Simulation summary

With PET-OMat-S (machine-learned potential), we obtain for ordered MoTiSi1.5Ge0.5 (Pm) a volume per atom of 15.3 Å³ per atom.
Calculations on In2SeS (P-6m2) with PBEsol+D3 yield an average electron effective mass of 0.08 m₀.
With PBE, we obtain for cubic cadmium telluride (F-43m) a volume per atom of 36.3 Å³ per atom. In the lab, CdTe (F-43m) shows a volume of 34.01 Å³/atom (diffraction).
Calculations on AgZn5AlSn (R3m) with PBEsol yield a calculated density of 6.976 g cm⁻³, a mean NN distance of 2.598 Å, a length of lattice vector a of 4.222 Å, a c lattice constant of 26.85 Å and a mean distance between the Zn site and its first-shell neighbors of 2.961 Å.
Calculations on HgSbS2 (R-3m) with PET-OMat-S (machine-learned potential) yield a heat of formation of -0.08 eV/atom.
With PBEsol, we obtain for cubic gallium antimonide an empirical Vickers hardness estimate of 4.636 GPa, an aggregate compressional wave velocity VP of 4.075 km s⁻¹, an aggregate shear-wave velocity VS of 2.350 km s⁻¹ and a Debye temperature derived from elastic moduli of 254.0 K. When GaSb (F-43m) is measured, the microindentation hardness is 4.48 GPa, the longitudinal speed of sound is 4.3 km/s, the transverse speed of sound is 2.52 km/s and the Debye temperature is 265 K.
With LDA, we obtain for GaAlPN (Pmm2) a heat of formation of -0.70 eV/atom.
Calculations on Ag3Cu3Sn2 (Pm) (+2.4% biaxial strain in the (001) plane) with r2SCAN yield a volume per atom of 16.7 Å³ per atom.
Calculations on a sheet of HfSSe with HSE06 yield a theoretical energy band gap of 1.43 eV.
With PBE, we obtain for Ga2BiAlO6 (Cm) (remark: doubtful: it includes the strain energy of another functional's geometry) a heat of formation of -1.83 eV/atom.
With PET-OMat-S (machine-learned potential), we obtain for ordered GaAs0.25Sb0.75 (P-43m) (remark: without LO-TO splitting) a top zone-centre optical mode of 221 cm^-1.
With PBEsol, we obtain for Fe2W Laves phase (remark: doubtful) a calculated density of 13.90 g cm⁻³, a mean NN distance of 2.417 Å, a length of lattice vector a of 4.618 Å, a c lattice constant of 7.648 Å and an average distance from the W site to its 16 nearest neighbors of 2.748 Å. Experiment gives it a = 4.727, c = 7.704 Å (hexagonal).